Computed values

According to PBEsol, tetragonal CuAgCl2 (P-4m2) (pressure: 4 GPa) has a volume per atom of 19.7 Å³/atom.
At the r²SCAN level, a free-standing 2D crystal of MoReS4 (uniaxial strain of +1% parallel to the shortest primitive vector) shows a mean density of states in a window of roughly ±0.2 eV centred on EF of 0.544 states/eV per atom, a strain-induced change in total energy of 0.289 meV atom⁻¹ and a σ2D (uniaxial, tensile positive) of 0.185 N/m.
According to PBEsol, orthorhombic titanium monosilicide (TiSi) (Cmmm) (+1.6% [001] uniaxial strain, lateral dimensions fixed) has a mean density of states in a window of roughly ±0.2 eV centred on EF of 0.570 states/eV per atom, a strain-induced change in total energy of 2.580 meV atom⁻¹ and a tension-positive uniaxial stress of 4.001 GPa.
At the PBEsol level, trigonal SnGe2SeTe2 (P3m1) (-0.75% (0001) biaxial strain) shows an εzz (z normal to the (0001) plane) of 0.749 %.
According to PBEsol, rhombohedral perovskite LAO (+1.5% [11-20] uniaxial strain) has an average Poisson strain of -0.371 %.
At the PBEsol level, CuScO2 (P-6m2) (at 2.5 GPa) shows a calculated VBM–CBM gap of 0.00 eV. Experiment gives CuScO2 (phase not stated) at ambient pressure an optical gap of 3.3 eV.
At the LDA level, PbMn2SeTe2 (Imm2) shows a net magnetic moment μ of 1.66 μB/atom.
At the BLYP level, monoclinic PtNi3GeSi3 (Pm) shows a mean density of states in a window of roughly ±0.2 eV centred on EF of 0.348 states/eV per atom.
According to PBEsol, In2Al3P2As3 (Imm2) has a mass per unit volume of 4.166 g/cm3, an average nearest-neighbor distance of 2.458 Å, an a-axis lattice constant of 4.068 Å, a lattice parameter b of 4.068 Å, a c of 28.77 Å and an average of the 4 shortest interatomic distances from the In site of 2.570 Å.
According to r²SCAN, monoclinic B6P5N (Cm) (shear strain of +3% between the [100] and [010] directions) has a CBM effective mass of 0.37 m_e.
According to PBE+U, tetragonal EuGe2P2 (P42mc) has a largest local magnetic moment (spin contribution) of 6.740 μ_B.
At the SevenNet-0 (machine-learned potential) level, Sc2TaNbO8 (P2) (-2.25% uniaxial strain along [001], other dimensions held) shows a strain-induced change in total energy of 5.383 meV atom⁻¹ and a tension-positive uniaxial stress of -6.385 GPa.
At the CHGNet 0.3.0+D3(BJ) (machine-learned potential) level, orthorhombic Sc2AlN3 (Immm) (+3% (001) biaxial strain) shows a strain-induced change in total energy of 19.09 meV atom⁻¹ and a mean in-plane normal stress in the tension-positive convention of 10.03 GPa.
According to PBEsol, monoclinic ordered Hf0.5Zr0.25Ti0.25O2 (P2) (+0.8% [001] uniaxial strain) has a volume per atom of 13.4 Å³/atom.
According to LDA, orthorhombic ordered SnSe0.5Te0.5 (Amm2) (-1.5% (001) biaxial strain) has a volume per atom of 27.1 Å³/atom.
At the PBEsol level, PbFCl (P63/mmc) (+1% uniaxial strain along [0001], other dimensions held) (remark: doubtful) shows a CBM effective mass of 0.58 m_e.
At the PBEsol level, trigonal YAl2Ge2 (P-3m1) shows a mean density of states in a window of roughly ±0.2 eV centred on EF of 0.306 states/eV per atom.
According to PBEsol, orthorhombic ordered SrHf0.5Zr0.5O3 (Amm2) (pressure: 12 GPa) has a calculated minimum direct band gap of 3.742 eV.
According to LDA, monoclinic ordered Cd0.5Zn0.5S0.2Te0.8 (Cm) (+2% (100) biaxial strain) has a CBM effective mass of 0.07 m_e.
At the PBEsol level, hexagonal Tl3Cl2Br (P-6m2) shows a CBM effective mass of 0.25 m_e.
According to SevenNet-0 (machine-learned potential), T1-phase sodium niobium oxide has a volume per atom of 12.4 Å³/atom. Experiment gives NaNbO3 (Pbcm) a volume of 11.88 Å³/atom (diffraction).
At the PBEsol level, tetragonal BaPbZr2O6 (I-42m) (remark: doubtful: it includes the strain energy of another functional's geometry) shows a ΔHf of -2.97 eV atom⁻¹.
At the PBEsol level, Ti8Si5Ge3 (P2/m) (remark: without LO-TO splitting) shows a highest-frequency Γ mode without LO–TO splitting of 386 1/cm.
At the HSE06@PBE level, orthorhombic ordered In0.5Al0.5P0.5Sb0.5 (Pmm2) (+1.5% [100] uniaxial strain) shows a calculated VBM–CBM gap of 0.95 eV.